DFT results

## LaAl6 [Pm-3m]
GGA-PBEsol results
heat of formation: 0.61 eV/atom

## K2MgI4 [I4/mmm]
GGA-PBE results
heat of formation: -1.38 eV/atom

## ZnSiN2 [P3m1]
PET-OMat-S (machine-learned potential) results
heat of formation: -0.52 eV/atom

## HfVN2 [R3m]
PET-OMat-S (machine-learned potential) results
heat of formation: -1.17 eV/atom

## TaSiC2 [P3m1]
GGA-PBEsol results
heat of formation: 0.10 eV/atom

## L12 ScPt3
GGA-PBEsol results
heat of formation: -1.06 eV/atom
experiment: formation enthalpy = -380 kJ/mol

## HfTa2CN2 [P3m1]
GGA-PBEsol results
heat of formation: -1.16 eV/atom

## Nb2CGa MAX phase
r2SCAN meta-GGA results
heat of formation: -0.64 eV/atom